Compound	Space group	System	Functional	Atomic volume [Å3/atom]	expt.
CoNi2PtSi4	Pm	uniaxial strain ε = +1.6% along [010]	GGA-PBEsol	12.5	-
AlO8Ti2V	I-4	-	GGA-PBE	9.6	-
AlInMnNi	P4/mmm	-	LDA	13.4	-
Au2Cl3	R-3c	-	SevenNet-l3i5 (machine-learned potential)	23.5	-
La3NbO7	Cmcm	uniaxial strain ε = -1.5% along [100]	GGA-PBE	15.1	unstrained La3NbO7 (Cmcm): volume = 15.01 Å³/atom (diffraction)
AlIn3N6Sc2	Cm	-	MACE-MPA-0 (machine-learned potential)	11.8	-
In2SSe	R3m	under 6 GPa	PBE+D3(BJ)	24.1	-
MoN2Nb	P-6m2	under 5 GPa	r²SCAN	10.3	-
Pt2Ni2GeSi3	Pm	-	MS2	13.7	-
O4SiSn	F-43m	-	AM05	23.0	-
AuMgPbY	F-43m	-	AM05	22.7	-
rocksalt InN	-	-	LDA	12.3	InN (P63mc): volume = 15.39 Å³/atom (diffraction)